Computed values

When LaMgNS (P4/mmm, tetragonal) is calculated with LDA, the average volume per atom is 18.2 A^3/atom.

When In2AlNAs2 (P3m1) is calculated with SevenNet-l3i5 (machine-learned potential), the average volume per atom is 22.8 A^3/atom.

We ran PET-OMAD-S (machine-learned potential) on GeMg4O8Sn (F-43m, cubic) and found that its average volume per atom is 10.7 A^3/atom.

When the strontium ruthenium nitride Sr4RuN4 (C2/c, monoclinic) is calculated with PBEsol, the average volume per atom is 18.1 A^3/atom.

When LaPtSn intermetallic (P-6m2, hexagonal) ((11-20) plane strained biaxially by -1.2%) is calculated with HSEsol, the average volume per atom is 23.9 A^3/atom. Experimentally, unstrained LaPtSn (Pnma) has a volume of 23.63 Å³/atom (diffraction).

When SnGe3Se4 (Cm) is calculated with rVV10, the average volume per atom is 30.2 A^3/atom.

We ran HSE06 on the barium strontium niobium oxide BaSrNb2O6 (Fm-3m, cubic) (at 7.5 GPa) and found that its average volume per atom is 12.8 A^3/atom.

When the francium silver bismuth chloride Fr2AgBiCl6 (Fm-3m, cubic) is calculated with PBEsol, the average volume per atom is 30.7 A^3/atom.

We ran rVV10 on S2Te2TiW (P-6m2, hexagonal) and found that its average volume per atom is 22.7 A^3/atom.

When RhPt4Al5 intermetallic (P4/m, tetragonal) is calculated with r2SCAN, the average volume per atom is 14.2 A^3/atom.

We ran PBEsol on S2TeZn3 (Imm2, orthorhombic) and found that its average volume per atom is 21.8 A^3/atom.

When the rubidium copper iodide Rb3Cu2I5 (Immm, orthorhombic) is calculated with r2SCAN+rVV10, the average volume per atom is 35.9 A^3/atom.

We ran PBEsol on the gallium aluminum antimonide GaAl2Sb3 (C222_1, orthorhombic) and found that its average volume per atom is 29.0 A^3/atom.

We ran LDA on MoPt2 intermetallic (I4/mmm, tetragonal) and found that its average volume per atom is 15.0 A^3/atom. When MoPt2 (Immm) is measured, the volume is 14.77 Å³/atom (diffraction).

When 3R graphite (C) is calculated with r2SCAN+rVV10, the average volume per atom is 8.7 A^3/atom. In the lab, it shows a volume of 8.74 Å³/atom (diffraction).

We ran PBEsol on CdZn3Se2Te2 (R3m) (+1.5% uniaxial strain along [11-20]) and found that its average volume per atom is 26.7 A^3/atom.

We ran PBEsol on Heusler ZrPd2Al (Fm-3m) (+3% biaxial strain in the (001) plane) and found that its average volume per atom is 16.5 A^3/atom.

We ran HSE06 on the lutetium titanium oxide Lu2Ti2O7 (C2/m, monoclinic) (uniaxial strain ε = -1.5% along [001]) and found that its average volume per atom is 14.2 A^3/atom.

We ran mBEEF on La2CuZn (Pmm2) and found that its average volume per atom is 24.3 A^3/atom.

We ran r2SCAN+rVV10 on the hafnium niobium nitride Hf3NbN4 (Pmmm, orthorhombic) and found that its average volume per atom is 11.3 A^3/atom.

When MgZnGa6 intermetallic (P4/mmm, tetragonal) is calculated with PET-OMat-S (machine-learned potential), the average volume per atom is 18.5 A^3/atom.

When NbRhNi4 intermetallic (F-43m, cubic) is calculated with r2SCAN, the average volume per atom is 12.0 A^3/atom.

We ran LDA on Zr3SeS5 (R3) (+0.5% biaxial strain in the (0001) plane) and found that its average volume per atom is 21.6 A^3/atom.

We ran optPBE-vdW on Ge2SbScSe5 (P3m1, trigonal) and found that its average volume per atom is 26.5 A^3/atom.

We ran PBEsol on Ag4As3Ba2Ca2P (Cm, monoclinic) and found that its average volume per atom is 23.5 A^3/atom.

We ran PET-OMat-S (machine-learned potential) on InSn2 intermetallic (I4/mmm, tetragonal) (remark: doubtful: it relaxed to a cell whose proportions differ from the given one's by over 8%) and found that its average volume per atom is 28.1 A^3/atom.

When the barium strontium calcium oxide BaSr3Ca2O6 (C2/m, monoclinic) is calculated with r2SCAN, the average volume per atom is 16.8 A^3/atom.

When the yttrium aluminum nitride Y2AlN3 (Immm, orthorhombic) is calculated with HSE06, the average volume per atom is 12.6 A^3/atom.

When S2Se4Sn3 (P3m1, trigonal) (uniaxial strain ε = +1% along [0001]) is calculated with r2SCAN+D3(BJ), the average volume per atom is 25.4 A^3/atom.

When BaNaO6WY (F-43m, cubic) is calculated with vdW-DF2, the average volume per atom is 15.2 A^3/atom.

When C3Mg2N6Zn (C2/m, monoclinic) is calculated with r2SCAN, the average volume per atom is 10.8 A^3/atom.

We ran PET-OMat-S (machine-learned potential) on the thallium telluride Tl2Te (P-3m1, trigonal) and found that its average volume per atom is 39.1 A^3/atom. Experiment gives Tl2Te (C2/c) a volume of 32.68 Å³/atom (293 K, diffraction).